Calculated properties

CrTi2O5 (P-1) | r²SCAN+U | volume 10.6 Å³/atom; vs measured: CrTi2O5 (C2/c): volume = 10.37 Å³/atom (diffraction)